| formula | space group | system | theory | result | experiment |
|---|---|---|---|---|---|
| triclinic Ca3K2Si3O10 | P-1 | - | DFT-HSE06 | V/N 13.8 Å^3/atom | - |
| hexagonal Sn2Rh3Ba | P6/mmm | (21-31)-oriented surface | DFT-r2SCAN | surface formation energy 1.23 J/m² | - |
| hexagonal Nb3SeS3 | P63/m | - | the RPA on formation and cohesion (on r²SCAN's orbitals) | RPA cohesive energy 5.65 eV atom⁻¹; RPA formation energy -1.16 eV atom⁻¹ | - |
| orthorhombic AlCuTeSe | I212121 | - | r²SCAN+rVV10 | theoretical energy band gap 1.18 eV | - |
| rhombohedral PbTlSe2 | R-3m | - | rev-vdW-DF2 | theoretical energy band gap 0.00 eV | - |
| layered LiCrO2 | R-3m | - | DFT-HSE06 | V/N 8.7 Å^3/atom | volume = 8.76 Å³/atom (diffraction) |
| monoclinic Ir2La6O | P21/c | (0 0 1)-oriented surface | DFT-r2SCAN | surface formation energy 0.75 J/m² | - |
| orthorhombic ZnCa2O3 | Cmc21 | - | G0W0 with the Bethe-Salpeter equation (from r²SCAN) | G0W0-BSE energy of the first direct exciton 4.37 eV; first singlet exciton binding energy using G0W0 levels 0.418 eV | - |